Simulation summary

Within mBJ, Na₂AgAs in Cmcm is found to have a calculated minimum direct band gap of 1.676 eV.
Within GW (G₀W₀@HSE06), SrCaAuAs in F-43m is found to have a calculated minimum direct band gap of 0.813 eV.
C54 RuAl₂ was studied in rMGGAC, where its calculated minimum direct band gap equals 1.367 eV.
Within HSE06, Li₂LuYSe₄ in P2/m is found to have a calculated minimum direct band gap of 2.495 eV.
Within DD-RSH-CAM+SOC, IrSbP in P2₁/c (biaxially strained by -3% in the (001) plane) is found to have a calculated minimum direct band gap of 1.222 eV.
Within HISS+SOC, In7PAs6 in R3m (at 4 GPa) is found to have a calculated minimum direct band gap of 1.135 eV.
In experiments on BP (F-43m), the smallest direct gap is 4.25 eV (film, photo- and electroreflectance). BP in P6̄m2 was studied in HISS, where its calculated minimum direct band gap equals 1.475 eV.
Bi4SeTe5 in R-3m (+1.6% uniaxial strain along [1-100], other dimensions held) was studied in r2SCAN, where its calculated minimum direct band gap equals 0.520 eV.
Sr₂TeH₂ in I4/mmm was studied in PBEsol0, where its calculated minimum direct band gap equals 3.266 eV.
CuInAl₃GaS₈ in R3m was studied in PBEsol0, where its calculated minimum direct band gap equals 2.615 eV.
Within HISS, CdHg₅Se₂Te₄ in Cm (pressurized to 2 GPa) is found to have a calculated minimum direct band gap of 0.396 eV.
ScGaF₆ in Fm3̄m was studied in GW (G₀W₀@HSE06), where its calculated minimum direct band gap equals 11.59 eV.
Within HSE06, MgTiN2 in R-3m (on the lattice of MgZrN2) is found to have a calculated minimum direct band gap of 2.315 eV.
Within r2SCAN-L, Ba₂GeS₄ in Ama2 (lattice fixed to that of Ba₂SiS₄) is found to have a calculated minimum direct band gap of 2.976 eV.
Experimentally, MgTe (zincblende, F-43m) has a band gap of 3.4 eV (direct, low temperature). Within GW (G₀W₀@HSE06), MgTe in Fm3̄m is found to have a calculated minimum direct band gap of 3.463 eV.
Sr₃Sc₂O₅S in P4/mmm (biaxially strained by +2.25% in the (001) plane) was studied in HSE06, where its calculated minimum direct band gap equals 4.538 eV.
Within HISS, InScAl₂Sb₄ in I4̄ (lattice fixed to that of InGaAl₂Sb₄) is found to have a calculated minimum direct band gap of 2.054 eV.
Within rVV10, Li₃TaSe₂Te₂ in Cmm2 (-0.75% uniaxial deformation along [010]) is found to have a calculated minimum direct band gap of 2.294 eV.
Within HSE12s, Sr₃Ca₂Bi₂O₂ in P4̄m2 is found to have a calculated minimum direct band gap of 1.152 eV.
CaS₂ in I4/mcm was studied in PBEsol+SOC, where its calculated minimum direct band gap equals 1.923 eV.
B2PAs in P-4m2 (+1.5% shear strain between [100] and [001]) was studied in TASK, where its calculated minimum direct band gap equals 1.558 eV.
As measured, PbHfO3 (perovskite, Pbam) has a band gap of 3.4 eV (optical measurement). PbHfO₃ in C2/m was studied in SOGGA11-X, where its calculated minimum direct band gap equals 5.591 eV.
CsRbH2I4 in I422 was studied in HSE06, where its calculated minimum direct band gap equals 4.739 eV, its G_Hill equals 3.82 GPa, its Young's modulus (Voigt–Reuss–Hill average) equals 9.85 GPa, its C11 equals 13.53 GPa, its C12 equals 8.13 GPa and its C13 equals 4.54 GPa.
Pb₅Se₄Te in R3̄m (pressurized to 8 GPa) was studied in HSE06, where its calculated minimum direct band gap equals 0.366 eV.